Computed values

Ag$_{3}$Cd$_{6}$SrZn [Amm2] was studied in r²SCAN, where its average volume per atom equals 22 Å³ per atom.
Within PET-OMat-S+D3(BJ) (machine-learned potential), CIN [Pmmn] is found to have an average volume per atom of 26 Å³ per atom.
Within PBEsol, CrMo$_{3}$V$_{8}$ [C2/m] is found to have an average volume per atom of 13 Å³ per atom.
Within HSE06+D3, AlGa3S4Cl4 [Cm] is found to have a computed bandgap energy of 4.6 eV.
Within r²SCAN+SOC, Ba$_{2}$InZn$_{2}$ [C2/c] (remark: doubtful: it includes the strain energy of another functional's geometry) is found to have an E$_{form}$ of -0.3 eV atom⁻¹.
hafnium disulfide (HfS$_{2}$) [R-3m] was studied in RPA@PBEsol (remark: doubtful: it includes the strain energy of another functional's geometry), where its E$_{form}$ equals -1.8 eV atom⁻¹.
Within AM05, Pt2Cu2Al [R-3m] is found to have a DOS near E$_{F}$ (about ±0.2 eV) of 0.583 states/eV per atom.
Within PBEsol, orthorhombic perovskite neodymium gallate (under biaxial strain of +2% in the (001) plane) is found to have a lattice constant a of 5.619 Å, a unit cell dimension b of 7.819 Å, a cell length c of 5.305 Å, a density of 7.465 g/cm3, an average nearest-neighbor distance of 2.053 Å and a shortest Nd–neighbor distance in the first coordination shell of 2.334 Å. Measurements on NdGaO3 (perovskite, Pnma) find a = 3.851 Å (pseudocubic one-formula cell, on the paper's own axes). Measurements on unstrained NdGaO3 (orthorhombic, Pnma) find a density of 7.57 g/cm³ (single crystal).
Within MACE-MPA-0 (machine-learned potential), AlNb$_{4}$Sn [I422] is found to have a single-crystal elastic constant C11 of 273.3 GPa, a single-crystal elastic constant C12 of 218.7 GPa, a single-crystal elastic constant C13 of 156.1 GPa, a single-crystal elastic constant C33 of 239.5 GPa and a single-crystal elastic constant C44 of 82.02 GPa.
Within LDA, Se$_{10}$Sn$_{3}$Zr$_{2}$ [C2/m] (uniaxial strain ε = +1.6% along [010]) is found to have an average volume per atom of 25 Å³ per atom.
Within mBEEF, TaPd7 [Fm-3m] is found to have an E$_{form}$ of -0.3 eV atom⁻¹.
Within r²SCAN, FeCo2Rh [Pmm2] (remark: not the ground state) is found to have a computed bandgap energy of 0.0 eV.
C$_{3}$NbTa$_{2}$V [Cm] was studied in LAK, where its DOS near E$_{F}$ (about ±0.2 eV) equals 0.415 states/eV per atom.
Hf3Ti3CoSb2 [P-62m] was studied in PBEsol+DMFT, where its largest paramagnetic-state d-shell local moment at long times equals 0.235 μB, its largest unscreened (instantaneous) d-shell local moment equals 1.678 μB and its quasiparticle mass renormalisation equals 1.204.
ε-dititanium nitride [P4$_{2}$/mnm] (under biaxial strain of +2.4% in the (100) plane) was studied in HSE06, where its average volume per atom equals 12 Å³ per atom. Experiment gives unstrained Ti2N (P42/mnm) a volume of 12.37 Å³/atom (diffraction).
Within PBEsol, Ag7Zr6F31 [R-3] (-1% uniaxial strain along [11-20]) is found to have an electron band mass of 0.68 mₑ.
Within HSE06, FePd$_{2}$Zn [I4/mmm] (udud magnetic order) is found to have a DOS near E$_{F}$ (about ±0.4 eV) of 0.196 states/eV per atom, a maximum site-projected spin moment of 3.478 μB and a total energy with respect to the ferromagnetically initialised state of 67.40 meV per Fe atom.
Na2InBiI6 [R3] (+1% biaxial strain in the (0001) plane) was studied in HSE06, where its computed bandgap energy equals 2.3 eV.
Sn3In2Se3Te3 [C2/m] was studied in MACE-MPA-0 (machine-learned potential), where its frequency of the lowest Γ-point optical mode (negative values denote imaginary frequencies) equals -45.26 cm^-1.
Within HSE06, Hf3C2N [P-3m1] is found to have a frequency of the lowest Γ-point optical mode (negative values denote imaginary frequencies) of 103.2 cm^-1.
Within MN12-SX, AgMg$_{3}$RhY$_{3}$Zn [P-6] is found to have a computed bandgap energy of 0.0 eV.
Within PBEsol, CoPd$_{2}$Sn$_{4}$ [C2/m] (under biaxial strain of +3% in the (001) plane) is found to have an average volume per atom of 20 Å³ per atom.
Within rVV10, C$_{6}$H$_{12}$S$_{2}$ [P-1] is found to have a computed bandgap energy of 2.1 eV.
Mo$_{9}$Ta$_{2}$Ti [Immm] was studied in HSEsol, where its computed bandgap energy equals 0.0 eV.